crystal	symmetry	system	functional	remark	result	experimental value
MnNi4	R-3m	-	PBEsol	-	cell volume per atom 10 A^3/atom	-
TaGaBa2O6	P4/mmm, #123	+2.4% biaxial strain in the (100) plane, other dimensions held	HSE06@PBE	-	calculated direct gap Eg,dir 3.650 eV	-
Sn2AuSb2	P-3m1, #164	at 2 GPa	PBE	-	cell volume per atom 25 A^3/atom	-
WNbAsP3	Cm, #8	-	PBEsol	-	minimum distance from W to its nearest neighbors 2.474 Å; distance from tungsten to the furthest atom in its first coordination sphere 2.680 Å	-
NbSiC2	R3m, #160	-	MACE-MPA-0 (machine-learned potential)	-	shear modulus (VRH average) 67.79 GPa; aggregate Young's modulus Y (VRH) 177.9 GPa; C11 252.9 GPa; C12 103.4 GPa; C13 112.5 GPa; C33 254.8 GPa	-
MoNiSi4	R-3m	-	MACE-MPA-0 (machine-learned potential)	doubtful: it relaxed to a cell whose proportions differ from the given one's by over 8%; without LO-TO splitting	highest optical phonon frequency at Γ 368 cm-1	-
HfSi5N8	I-4	-	PET-OMat-S+D3(BJ) (machine-learned potential)	-	lowest zone-center optical phonon frequency (negative if imaginary) 68.38 cm-1	-
AuAlS2	P4/mmm	+1% biaxial strain in the (010) plane	rev-vdW-DF2	-	near-Fermi-level density of states (DOS, window half-width ≈ 0.4 eV) 0.331 states/eV per atom; elastic strain energy 1.470 meV atom⁻¹; average in-plane normal stress (+ tensile, − compressive) 1.466 GPa	-
ordered Mg0.75Zn0.25O	Cmmm, #65	-	r2SCAN	-	one-third of the trace of the high-frequency dielectric tensor 3.353	-
alpha-tin(II) selenide	-	+1.2% biaxial strain in the (100) plane	rev-vdW-DF2	-	unit-cell edge length a 11.65 Å; lattice parameter b 4.259 Å; unit-cell edge length c 4.492 Å; density ρ 5.892 g/cm^3; average distance from each atom to its closest neighbor 2.775 Å; minimum distance from Sn to its nearest neighbors 2.775 Å	SnSe (Pnma): a = 11.515, b = 4.159, c = 4.451 Å (on the paper's own axes); unstrained SnSe (orthorhombic distorted rock salt, Pnma): density = 6.18 g/cm³ (300 K)
PbSe (lead(II) selenide)	Cmcm, #63	-	r2SCAN	doubtful: it includes the strain energy of another functional's geometry	total energy with respect to the NaCl-type structure 44.98 meV atom⁻¹	-
CaCO3 (calcium carbonate)	Pnma, #62	+2% biaxial strain in the (010) plane, other dimensions held	PBE+D3(BJ)	-	calculated direct gap Eg,dir 4.664 eV	-